First-principles data

* Pt7Cu [Fm-3m], +3% biaxial strain in the (001) plane, other dimensions held: DFT (r2SCAN) density of states within about 0.2 eV of the Fermi energy 1.324 states/eV per atom, E<sub>strained</sub> − E<sub>unstrained</sub> 42.11 meV per atom, half-trace of the in-plane stress tensor (compression negative) 13.89 GPa
* tetragonal barium strontium iron oxide (BaSrFe<sub>2</sub>O<sub>6</sub>) [P4/mmm, #123], +6.75% shear strain between [001] and [100]: vdW-DF density of states within about 0.2 eV of the Fermi energy 0.224 states/eV per atom, largest atomic spin magnetic moment 2.906 μ_B
* monoclinic C<sub>5</sub>H<sub>8</sub>Te<sub>3</sub> [C2/c, #15]: r²SCAN+D3(BJ) theoretical E<sub>gap</sub> 1.07 eV
* C4H6Te4 [P21/c]: r²SCAN+rVV10 ΔH<sub>f</sub> 0.21 eV/atom
* tetragonal Ta-W-Mn compound Ta<sub>5</sub>WMn<sub>4</sub> [P4/mmm, #123], at 3 GPa: rev-vdW-DF2 density of states within about 0.2 eV of the Fermi energy 0.517 states/eV per atom
* β-brass (CuZn) [Pm-3m], +0.75% biaxial strain in the (111) plane: DFT (LDA) (remark: without LO-TO splitting) ω<sub>max</sub>(Γ) 240 cm⁻¹
* hexagonal Pt-Ni compound PtNi<sub>5</sub> [P-62m, #189]: DFT (PBEsol) ΔH<sub>f</sub> -0.01 eV/atom
* trigonal potassium sodium manganese chloride (KNaMnCl<sub>6</sub>) [P312, #149]: PBEsol+DMFT long-time d-shell moment in the paramagnet (maximum over sites) 3.244 μ_B, maximum equal-time d-shell moment 3.451 μ_B
* ordered Sb2S0.5Se0.5Te2, freestanding sheet, -2% uniaxial strain along a shortest lattice vector: HSE06@PBE (remark: doubtful) ionisation energy 5.02 eV
* triclinic C<sub>4</sub>N<sub>5</sub>S<sub>3</sub> [P-1, #2]: r²SCAN+D3(BJ)-ATM average volume per atom 13.7 A^3/atom; vs measured: volume 13.91 Å³/atom (293 K, diffraction)
* orthorhombic Ga<sub>6</sub>AlNSb<sub>6</sub> [Imm2, #44]: DFT (LDA) density of states within about 0.4 eV of the Fermi energy 0.104 states/eV per atom
* tetragonal Cs<sub>2</sub>SnClBr<sub>5</sub> [I4mm, #107]: PET-OMat-S (machine-learned potential) second-order elastic constant C<sub>44</sub> 4.81 GPa, Poisson's ratio (Hill) 0.293, polycrystalline longitudinal elastic wave velocity v<sub>l</sub> 1.832 km/s, S-wave velocity of the polycrystalline material 0.991 km/s, Debye temperature derived from elastic moduli 97.05 K